First-principles data

At the a test of r2SCAN+U's magnetic order (no splitting calculated) level, BeCu$_2$O$_3$ [Cmc2$_1$, no. 36] (remark: not an altermagnet) shows a HSE06 mean altermagnetic band splitting of 0.000 eV.
According to G₀W₀@HSE06 with spin-orbit coupling, Hg$_2$Na$_2$Te$_3$ [R$\bar{3}$m, no. 166] (start: HSE06) has a G0W0 class margin of 0.02 eV, a signed inversion gap at the G0W0 level (negative when bands are inverted) of -0.02 eV and a persistent inversion energy in the single-shot GW approximation of -0.02 eV.
According to DFT-r2SCAN, a (111) slab of OsDySr$_2$O$_6$ [C2/m, no. 12] has a γ$_{surf}$ of 1.35 J/m^2.
At the DFT-r2SCAN level, lanthanum(III) fluoride [Pm$\bar{3}$n, no. 223] shows a net magnetic moment μ of 0.00 μ_B/atom.
At the DFT-r2SCAN level, CoFe$_2$ [I4/mmm, no. 139] shows a mass density of 8.20 g/cc, an energy above the convex hull of competing phases of -1 meV/atom, an E$_{coh}$ of 4.85 eV/atom and a total DOS at the Fermi energy of 0.31 per eV per atom.
According to r2SCAN+DMFT at 600 K with a fixed double counting, Co$_3$Mn$_2$CrB$_3$ [Pmma, no. 51] (double counting: fixed, bands: r2scan, kelvin: 600) has a spectral weight on magnetic ions normalised to the total at the poorer edge of the DMFT energy gap, assigned 0 if there is no gap or a broad band sets it of 0.00 %.
According to r2SCAN+rVV10, MoZr$_2$O$_7$ [C2/c, no. 15] has an E$_f$ of -3.02 eV/atom.
At the DFT-r2SCAN level, AgCu$_5$Co$_4$La$_2$ [Cmmm, no. 65] shows an E$_f$ of -0.04 eV/atom.
At the r2SCAN+rVV10 level, CoFeSe3 [Pca21] shows an E$_f$ of -0.33 eV/atom.
At the DFT-r2SCAN level, cubic BaZrO3 [Pm-3m] shows an E$_f$ of -3.60 eV/atom. Experiment gives it a formation enthalpy of -3.689 eV/atom (298 K, Barin's thermochemical tables).
At the DFT-r2SCAN level, FeSi$_2$B$_{12}$ [Pnma, no. 62] shows an E$_f$ of -0.01 eV/atom.
According to DFT-r2SCAN, a (11$\bar{2}$0) slab of Al$_2$Co$_2$Si [P$\bar{3}$m1, no. 164] (spin polarization neglected) has a γ$_{surf}$ of 2.06 J/m^2.
According to DFT-r2SCAN, a (001) slab of Mn$_2$O$_5$P [C2/c, no. 15] (differently terminated) (remark: may be polar) has a γ$_{surf}$ of 1.76 J/m^2.
At the DFT-r2SCAN level, HgCeRbO$_3$ [P$\bar{6}$2m, no. 189] shows an E$_f$ of -2.04 eV/atom.
At the r2SCAN+rVV10 level, stannous chlorophosphate [Ama2, no. 40] shows a modulus of elasticity in shear of 23 GPa and a Young's modulus of 57 GPa.
At the DFT-HSE06 level, BaAcGe3 [I-42d, no. 122] shows a volume per atom of 30.3 A^3/atom.
According to DFT-r2SCAN, Ir$_3$Fe [Pm$\bar{3}$m, no. 221] has a mass density of 19.05 g/cc, an energy above the convex hull of competing phases of 31 meV/atom, an E$_{coh}$ of 6.59 eV/atom and a total DOS at the Fermi energy of 0.93 per eV per atom. Experimentally, Ir3Fe (Pm-3m) has a density of 19.3 g/cm³ (chengdeite, X-ray density).
At the DFT-r2SCAN level, Mg3B6C8 [P21/c] shows a net magnetic moment μ of 0.00 μ_B/atom.
At the DFT-r2SCAN level, TbFe4Si2 [Pnnm, no. 58] (remark: 4f moments left out) shows a max. atomic moment of 2.60 Bohr magnetons, a saturation magnetisation μ_0M_s of 1.08 T, a magnitude of the spin polarization at the Fermi level of 23 % and an energy of the lowest non-ferromagnetic order relative to the ferromagnetic state of 7 meV per magnetic atom.
At the DFT-r2SCAN level, the (0001) surface of Mn2Co3NiSi3 [P63/mcm] shows a γ$_{surf}$ of 1.49 J/m^2.
According to HSE06 fit to orders, TcSnBa$_2$O$_6$ [P4/mmm, no. 123] (transition: Néel) has a MFA antiferromagnetic ordering temperature T_N by total-energy mapping with the HSE06 hybrid functional of 1151 K, a Weiss temperature θ from exchange constants fitted to HSE06 spin-configuration energies of -1360 K, a width of the magnon spectrum from mapping HSE06 energies of magnetic orders onto a spin model of 212 meV and a magnon speed from a fit to HSE06 energies of magnetic configurations of 71.0 km s⁻¹.
At the DFT-r2SCAN level, CuPdC [Cmcm, no. 63] shows a mass density of 8.44 g/cc, an energy above the convex hull of competing phases of 87 meV/atom, an E$_{coh}$ of 5.20 eV/atom and a total DOS at the Fermi energy of 0.32 per eV per atom.
According to r2SCAN+U, VAsO3 [Pnma] has a mass density of 5.31 g/cc and an energy above the convex hull of competing phases of 106 meV/atom.
At the DFT-HSE06 level, Cd$_3$Mg$_2$S$_5$ [C2/m, no. 12] shows a calculated band gap E$_g$ of 1.74 eV.